1. NaLaFeTaO6 in F-43m, at 6 GPa: PBEsol (remark: doubtful) net magnetic moment μ 0.10 μ_B/atom
2. CsCoSn3O8 in Cm: PBE+U enthalpy of formation -1.90 eV/atom
3. Nb4C3N in Pm-3m: PBEsol compression modulus 325 GPa
4. zinc tin trioxide in R32, +2.4% biaxial strain parallel to (0001): HSE06@PBE theoretical direct gap E_g,dir 2.663 eV [experiment: unstrained ZnSnO3 (R-3): band gap 3.7 eV (powder, optical absorption)]
5. Zr2Si3C5 in P3m1: PET-OMat-S (machine-learned potential) (remark: without LO-TO splitting) highest optical phonon frequency at Γ 850 cm⁻¹
6. In2TeS in Ima2: PBEsol V/N 27.6 Å³/atom
7. Al4P3As in Amm2: WC electron band mass 0.30 mₑ
8. Ge2N2O in Cmc21, +1.5% biaxial strain parallel to (001): PBE total energy per atom referenced to zero strain 3.391 meV per atom, mean in-plane normal stress in the tension-positive convention 2.888 GPa
9. Cu6MnO8 in R-3m: MACE-MPA-0 (machine-learned potential) V/N 10.1 Å³/atom
10. InAlN2 in P3m1: PBEsol theoretical VBM–CBM gap 0.93 eV [experiment: Al0.5In0.5N (alloy, wurtzite, P63mc): optical gap 2.56 eV (film, sputtered on sapphire, degenerate n-type 10^20-10^21 cm-3, Burstein-Moss shifted)]
11. magnesium diphosphate in C2/m, keeping the Mg2As2O7 lattice: r2SCAN electron band mass 0.45 mₑ
12. InGaSSe in P-6m2, -3% axial strain in the [0001] direction: SevenNet-0+D3(BJ) (machine-learned potential) (remark: without LO-TO splitting) highest optical phonon frequency at Γ 277 cm⁻¹
13. Mg2SnBr6, sheet, +1.5% biaxial strain in its plane: HSE06@PBE theoretical VBM–CBM gap 3.73 eV
14. SnGeSe2 in Pm, sheared by +1.2% between the [001] and [010] axes: PBEsol total energy per atom referenced to zero strain 0.152 meV per atom, σ_shear 0.154 GPa
15. hcp Ru in P63/mmc: SevenNet-l3i5 (machine-learned potential) V/N 13.9 Å³/atom [experiment: volume 13.55 Å³/atom (diffraction)]
16. Zr3Ni5Si8 in Pmm2, at 2 GPa: PBE density of states N(E) averaged over approximately E_F ± 0.4 eV 0.488 states/eV per atom